crystal  symmetry  case  method  work function Φ [eV]  experiment
2H-TaS2  P63/mmc  sheet, 3 layers  AM05  5.92  TaS2 (P63/mmc): work function = 5.6 eV
Mn2CoNi  P4/mmm  (110) surface, 8.1 Å film  DFT-LDA  5.00  -